DFT results

* 4H-Ge (P63/mmc), neutral Ge vacancy (site 1 of 2), 32-atom cell, from the pure elements: r²SCAN (remark: doubtful) E_f 2.53 eV
* w-boron nitride (10-10) surface, 4.4 Å thin film: PET-MAD-S 1.6 (machine-learned potential) surface energy per unit area -0.31 J m-2
* fcc magnesium metal: GGA-PBE theoretical band gap Eg 0.00 eV [measured: Mg (P63/mmc): band gap = 0 eV (a metal, no gap)]
* TaMoS2Se2 (P-6m2), neutral Cu interstitial, 24-atom cell, from the pure elements: PBE+D3(BJ) E_f 0.06 eV